| Crystal | Symmetry | System | observed | Functional | Remark | Result |
|---|---|---|---|---|---|---|
| YVO4 | I41/amd, no. 141 | - | thermal conductivity = 7 W/(m K) (single crystal, along a, undoped, approximate literature average), thermal conductivity = 8.9 W/(m K) (in the basal plane, 295 K, quasi-one-dimensional flash method), thermal conductivity = 12.1 W/(m K) (along c, 295 K, quasi-one-dimensional flash method) | DFT-PBEsol | - | min. optical phonon freq. at Γ (imag. as negative) 88.90 cm⁻¹; mean κ_lat (T = 300 K) 8.579 W m⁻¹ K⁻¹; κ_lat ⊥ c at 300 K 7.537 W m⁻¹ K⁻¹; phonon thermal conductivity along the c-axis at 300 K 10.66 W m⁻¹ K⁻¹; Tr(κ_L)/3 at 300 K with zero isotopic mass variance 8.587 W m⁻¹ K⁻¹ |
| RbKF2 | Fm-3m | - | - | revPBE0 | - | min. optical phonon freq. at Γ (imag. as negative) 99.32 cm⁻¹ |
| Ba2ScBiO6 | R-3, no. 148 | -1% biaxial strain parallel to (0001) | - | SevenNet-0 (machine-learned potential) | doubtful | min. optical phonon freq. at Γ (imag. as negative) -36.27 cm⁻¹ |
| SrRuO4F | C2/m, no. 12 | - | - | DFT-PBEsol | - | min. optical phonon freq. at Γ (imag. as negative) 26.60 cm⁻¹ |
| Ta3Cu2Al3 | P3m1 | - | - | DFT-PBEsol | - | min. optical phonon freq. at Γ (imag. as negative) 89.18 cm⁻¹; phonon-limited basal-plane resistivity at 300 K 78.47 uOhm cm; c-axis electron-phonon resistivity at 300 K 93.74 uOhm cm; electron-phonon coupling constant λ 0.416; electron mean free path λ (300 K) 5.171 nm |
| CsSiSe3 | P-1 | - | - | DFT-PBEsol | - | min. optical phonon freq. at Γ (imag. as negative) 39.51 cm⁻¹; ⟨ε_∞⟩ 6.180; directionally averaged long-wavelength refractive index 2.486 |
| CdZn2S3 | Cc, no. 9 | 2 GPa | - | DFT-PBEsol | - | min. optical phonon freq. at Γ (imag. as negative) 51.26 cm⁻¹; ⟨ε_∞⟩ 6.206; directionally averaged long-wavelength refractive index 2.491 |
| ScTa3Zr2 | P-62m, no. 189 | - | - | DFT-PBEsol | - | min. optical phonon freq. at Γ (imag. as negative) -46.23 cm⁻¹ |